When a neutral tellurium vacancy (V_Te) (site 2 of 4) in InSbSTe2 (space group P1, triclinic) (supercell size: 30 atoms, reference: pure elements) is calculated with r2SCAN+D3(BJ), the formation energy is 1.21 eV.
When the (101) face of Ga2CuTe4 (space group I-42m, tetragonal) (10.3 Å slab) is calculated with HISS, the density of states within about 0.2 eV of the Fermi level is 0.518 states/eV per atom.
When a calcium atom occupying a platinum lattice site (Ca_Pt) in A15 PtNb3 (space group Pm-3n, cubic) (1 out of 8) is calculated with HISS, the density of states within about 0.4 eV of the Fermi level is 0.696 states/eV per atom.
As measured, CuSiO3 (dehydrated dioptase, R-3) has a band gap of 3.52 eV (powder, 300 K, UV-VIS reflectance). When CuSiO3 (space group Pmma, orthorhombic) is calculated with r2SCAN0 (remark: not the ground state; doubtful), the theoretical widest gap near the Fermi level is 5.402 eV.